Calculated properties

[PBEsol] RuAl₇ (space group P4/mmm, no. 123): atomic volume = 15.1 Å^3/atom
[LDA] Ba₂AgSi (space group R3m, no. 160): atomic volume = 36.0 Å^3/atom
[HSE06] Y₂PdAg (space group P4/mmm, no. 123): atomic volume = 22.9 Å^3/atom
[r2SCAN] Mo₂Si₃C₅ (space group R3m, no. 160), (0001)-plane biaxial strain: +1%: atomic volume = 11.4 Å^3/atom
[PBEsol] stannite-type Cu₂HgSnS₄, -2.4% strain applied along the [100] axis: atomic volume = 20.7 Å^3/atom
[r2SCAN+SOC] Ti2PdAu3 (space group P4mm): atomic volume = 16.3 Å^3/atom
[MS0] Ta₄Nb₂Mo₃W₃ (space group I4/mmm, no. 139): atomic volume = 16.4 Å^3/atom
[HISS] Li₃CeBi₂ (space group P3̄m1, no. 164), (101̄0)-plane biaxial strain: -0.75%: atomic volume = 23.8 Å^3/atom [experiment: unstrained Li3CeBi2 (P-3m1): volume 23.63 Å³/atom (200 K, diffraction)]
[GAM] LiScTe₂ (space group P3̄m1, no. 164): atomic volume = 27.7 Å^3/atom
[r2SCAN+D3(BJ)] BeCu₂GeTe₃Se (space group P1, no. 1): atomic volume = 23.8 Å^3/atom
[OFR2] Hf2AlC MAX phase (space group P63/mmc): atomic volume = 16.3 Å^3/atom
[optPBE-vdW] SbS (space group P-3m1): atomic volume = 26.8 Å^3/atom
[HSE06+D3(BJ)] ZrSe₅ (space group Cmcm, no. 63), -2.4% strain applied along the [001] axis: atomic volume = 24.2 Å^3/atom
[PBEsol] KGaS₃ (space group Cmc2₁, no. 36): atomic volume = 24.5 Å^3/atom
[r2SCAN] Nb2Ni4Al3Ge3 (space group I4/mmm): atomic volume = 13.4 Å^3/atom
[GFN1-xTB (tight binding)] B₅P₂As₂Sb (space group R3m, no. 160): atomic volume = 13.3 Å^3/atom